First-principles data

With TM, we obtain for Hf4ZrRh (space group P4/mmm) a density of states within about 0.2 eV of the Fermi level of 1.008 states/eV per atom.
With DFT (r2SCAN), we obtain for ZrTiAl6 (space group P4/mmm, tetragonal) a density of 3.839 g/cm³, a mean distance to the nearest neighbour of 2.808 Å, a lattice constant a of 4.022 Å, a lattice constant c of 8.046 Å and a mean distance from the Zr site to its 12 nearest neighbours of 2.877 Å.
Calculations on La2Cu2Sn (space group Immm) with BEEF-vdW yield a density of states within about 0.2 eV of the Fermi level of 0.891 states/eV per atom.
Calculations on MoPt2 (space group Immm, orthorhombic) (+1.6% biaxial strain in the (100) plane, other dimensions held) with DFT (PBEsol) yield a theoretical band gap of 0.0 eV.
With rVV10, we obtain for TiSnTe4 (space group P3m1, trigonal) (+1.5% biaxial strain in the (0001) plane) a density of states within about 0.2 eV of the Fermi level of 0.687 states/eV per atom, an energy relative to the unstrained cell of 2.415 meV/atom and a mean in-plane stress, positive in tension of 0.848 GPa.
With HSEsol, we obtain for NiCuSb2 (space group P-3m1, trigonal) (-1% biaxial strain in the (11-20) plane) a density of states within about 0.2 eV of the Fermi level of 0.267 states/eV per atom, a mean Fermi velocity of 9.636 10⁵ m/s, an energy relative to the unstrained cell of 2.087 meV/atom and a mean in-plane stress, positive in tension of -1.905 GPa.
Calculations on ScPdCu (space group Cmcm) with DFT (r2SCAN) yield an electron-phonon coupling constant λ of 0.334 and an electrons' mean free path at 300 K of 7.439 nm.
Calculations on Ti6Mo3WAl2 (space group I4mm) with BEEF-vdW yield a density of states within about 0.4 eV of the Fermi level of 1.058 states/eV per atom and an energy of mixing from Ti3Mo2Al and Ti3W2Al in the P4/mmm structure of 0.559 meV/atom.
Calculations on Rb2HfCl4Br2 (space group I4/mmm, tetragonal) with DFT (r2SCAN) yield a theoretical smallest direct gap of 4.051 eV.
With hybrid DFT (HSE06), we obtain for Ba2MgN6C6O6 (space group R-3, rhombohedral) a theoretical band gap of 5.7 eV.
With PBEsol+DMFT, we obtain for TiMoGe2Si2 (space group Amm2, orthorhombic) a largest lasting moment of a d shell in the paramagnet of 0.121 μB, a largest instantaneous moment of a d shell of 1.732 μB and a mass enhancement of the quasiparticles of 1.102.
Calculations on SrFeCoSi2 (space group I-4m2, tetragonal) (+2.25% biaxial strain in the (001) plane) with MS-B86bl yield a theoretical band gap of 0.0 eV.
With TM, we obtain for FeCoB (space group Ima2) a volume of 9 Å³ per atom.
Calculations on TaWMo2S8 (space group P3m1) with r2SCAN+D3(BJ) yield a lattice constant a of 3.208 Å, a lattice constant c of 24.61 Å, a density of 6.155 g/cm³, a mean distance to the nearest neighbour of 2.417 Å, a shortest distance from S to its first shell of neighbours of 2.409 Å and a longest distance from S to its first shell of neighbours of 2.439 Å.
Calculations on Zr2Zn3Ga (space group Pmm2, orthorhombic) with SG4 yield a volume of 17 Å³ per atom.
With PET-OMat-S (machine-learned potential), we obtain for LuZr2N3 (space group P-3m1) an elastic constant C44 of 161.9 GPa, a Poisson's ratio (Hill average) of 0.225, a longitudinal speed of sound in a polycrystal of 6.784 km/s, a transverse speed of sound in a polycrystal of 4.041 km/s and an elastic Debye temperature of 574.1 K.
Calculations on HfSiO4 (space group I41/amd) (+2% biaxial strain in the (001) plane) with DFT (PBEsol) yield a theoretical band gap of 5.2 eV. Experimentally, unstrained HfSiO4 (amorphous) has a band gap of 6.0 eV.
With PBEsol+DMFT, we obtain for V7Cu (space group Im-3m, cubic) a largest lasting moment of a d shell in the paramagnet of 0.415 μB, a largest instantaneous moment of a d shell of 1.959 μB and a mass enhancement of the quasiparticles of 1.396.
Calculations on YPdZnGe2 (space group I-4m2, tetragonal) (on the lattice of YPdZnSi2) with DFT (r2SCAN) yield a mean distance to the nearest neighbour of 2.540 Å and a mean distance from the Ge site to its 5 nearest neighbours of 2.439 Å.
Calculations on Cs2Ag2ZrS3Se (space group P1, triclinic) with optB88-vdW (remark: doubtful) yield a hole mass (harmonic mean over directions) of 0.936 m_e.
Calculations on CsRbHOCl (space group P1, triclinic) with AFQMC yield a cohesive energy of 3.364 eV/atom.
With MACE-MPA-0 (machine-learned potential), we obtain for Pd4InGaAl4 (space group C2/m, monoclinic) (at 9 GPa) (remark: without LO-TO splitting) a top optical phonon of 357 cm⁻¹.
Calculations on BaPt4In (space group F-43m, cubic) with PET-OMat-S (machine-learned potential) yield a shear modulus (Hill average) of 32.28 GPa, a Young's modulus (Hill average) of 88.81 GPa, an elastic constant C11 of 164.9 GPa, an elastic constant C12 of 96.15 GPa, an elastic constant C44 of 30.95 GPa and a Poisson's ratio (Hill average) of 0.376.
With SCAN0, we obtain for HgCdC4N4S4 (space group I-4, tetragonal) (+1.5% uniaxial strain along [100]) a theoretical band gap of 4.4 eV. When unstrained HgCdC4N4S4 (I-4) is measured, the band gap is 3.27 eV.